DFT results

Experimentally, ScRh (Pm-3m) has a volume of 16.45 Å³/atom (diffraction). Calculations on B2 ScRh in Pm$\bar{3}$m with PBE0 yield a volume of 16.5 Å³/atom.

Measurements on BaMnO3 (P63/mmc) find a volume of 13.54 Å³/atom (diffraction). With revPBE, we obtain for BaMnO$_3$ in P6$_3$mc a volume of 14.4 Å³/atom.

Measurements on GeP (C2/m) find a volume of 20.75 Å³/atom (90 K, diffraction). With hybrid DFT (HSE06), we obtain for monoclinic GeP (remark: it relaxed far from the starting structure) a volume of 24.5 Å³/atom.

As measured, MgF2 (P42/mnm) has a volume of 10.73 Å³/atom (diffraction). Calculations on sellaite (MgF$_2$) with PBE+D3 yield a volume of 11.1 Å³/atom.

In the lab, Cu2MgSiS4 (Pmn21) shows a volume of 18.83 Å³/atom (293 K, diffraction). Calculations on Cu$_2$MgSiS$_4$ in Pmn2$_1$ with r2SCAN+rVV10 yield a volume of 18.4 Å³/atom.

As measured, NaVSi2O6 (C2/c) has a volume of 10.67 Å³/atom (296 K, diffraction). Calculations on NaVSi$_2$O$_6$ in C2/c with BEEF-vdW yield a volume of 11.1 Å³/atom.

As measured, BiFeO3 (R3c) has a volume of 12.46 Å³/atom (298 K, diffraction). With revPBE, we obtain for alpha-BiFeO$_3$ a volume of 13.2 Å³/atom.

Measurements on Ba2BiInS5 (Cmc21) find a volume of 27.36 Å³/atom (293 K, diffraction). With r2SCANh, we obtain for Ba$_2$BiInS$_5$ in Cmc2$_1$ a volume of 27.7 Å³/atom.

Experiment gives CuSbS2 (Pnma) a volume of 20.70 Å³/atom (diffraction). With PBE0, we obtain for chalcostibite CuSbS$_2$ a volume of 21.1 Å³/atom.

In experiments on TmAu2 (I4/mmm), the volume is 19.69 Å³/atom (diffraction). With r2SCAN+D3, we obtain for TmAu2 in I4/mmm a volume of 19.6 Å³/atom.

When AlN (P63mc) is measured, the volume is 10.43 Å³/atom (diffraction). With DFT-PBE, we obtain for zincblende AlN a volume of 10.7 Å³/atom.

When KClO3 (P21/m) is measured, the volume is 17.05 Å³/atom (diffraction). Calculations on monoclinic KClO$_3$ with DFT (r2SCAN) yield a volume of 17.0 Å³/atom.

As measured, CuGaSe2 (I-42d) has a volume of 21.76 Å³/atom (293 K, diffraction). With hybrid DFT (HSE06), we obtain for chalcopyrite CuGaSe$_2$ a volume of 22.2 Å³/atom.

In the lab, Cs2CuCl4 (Pnma) shows a volume of 32.85 Å³/atom (diffraction). Calculations on Cs$_2$CuCl$_4$ in Pnma with r2SCAN0 yield a volume of 33.1 Å³/atom.

Experimentally, NiO (Fm-3m) has a volume of 9.08 Å³/atom (diffraction). With vdW-DF-cx, we obtain for rocksalt NiO a volume of 8.8 Å³/atom.

In the lab, Cs2ZnSn3Se8 (P212121) shows a volume of 32.44 Å³/atom (293 K, diffraction). Calculations on Cs2ZnSn3Se8 in P212121 with r2SCAN0 yield a volume of 34.1 Å³/atom.

In experiments on HoPO4 (I41/amd), the volume is 11.86 Å³/atom (diffraction). Calculations on zircon-type HoPO$_4$ with DFT (r2SCAN) yield a volume of 11.8 Å³/atom.

Experiment gives SrSiO3 (C2/c) a volume of 14.87 Å³/atom (293 K, diffraction). Calculations on alpha-SrSiO3 in C2/c with DFT-PBEsol yield a volume of 14.8 Å³/atom.

Experimentally, LiMgVO4 (Cmcm) has a volume of 10.80 Å³/atom (293 K, diffraction). Calculations on LiMgVO$_4$ in Cmcm with HSEsol yield a volume of 10.5 Å³/atom.

In the lab, MnNi (P4/mmm) shows a volume of 11.89 Å³/atom (diffraction). Calculations on MnNi in P4/mmm with vdW-DF3-opt2 yield a volume of 11.3 Å³/atom.

In the lab, In2O3 (Ia-3) shows a volume of 12.94 Å³/atom (diffraction). With r2SCAN+D4, we obtain for bixbyite In$_2$O$_3$ a volume of 13.0 Å³/atom.

Measurements on Ni3TeO6 (R3) find a volume of 10.34 Å³/atom (diffraction). Calculations on Ni$_3$TeO$_6$ in R3 with B3LYP yield a volume of 10.7 Å³/atom.

In the lab, CaAl2 (Fd-3m) shows a volume of 21.49 Å³/atom (diffraction). With DFT-PBEsol, we obtain for C15 CaAl$_2$ in Fd$\bar{3}$m a volume of 20.9 Å³/atom.

As measured, FeGe (P213) has a volume of 12.89 Å³/atom (diffraction). With PBE0, we obtain for B20 FeGe in P213 a volume of 13.9 Å³/atom.

Calculations on alpha-Mg$_3$Bi$_2$ with rev-vdW-DF2 yield a volume of 28.2 Å³/atom.

With rev-vdW-DF2, we obtain for Pb3BiV3O12 in Cc a volume of 16.6 Å³/atom.

Experimentally, Sr2MgSi2O7 (P-421m) has a volume of 13.81 Å³/atom (293 K, diffraction). With DFT-PBE, we obtain for Sr-åkermanite (Sr2MgSi2O7) in P-421m a volume of 14.2 Å³/atom.

Experiment gives ZnAl2O4 (Fd-3m) a volume of 9.44 Å³/atom (diffraction). Calculations on ZnAl$_2$O$_4$ spinel in Fd$\bar{3}$m with RPBE yield a volume of 10.0 Å³/atom.

Experimentally, Fe2VSn (Fm-3m) has a volume of 13.23 Å³/atom (diffraction). Calculations on Heusler Fe$_2$VSn with optB86b-vdW yield a volume of 13.3 Å³/atom.

Calculations on Bi3FeMo2O12 in C2/c with r2SCAN0 yield a volume of 13.7 Å³/atom.

As measured, PbHfO3 (Pbam) has a volume of 14.12 Å³/atom (diffraction). With BEEF-vdW, we obtain for orthorhombic PbHfO$_3$ in Pbam a volume of 14.5 Å³/atom.

As measured, Na7Co2O6 (C2/c) has a volume of 14.47 Å³/atom (diffraction). With DFT-PBEsol, we obtain for Na$_7$Co$_2$O$_6$ in C2/c a volume of 14.1 Å³/atom.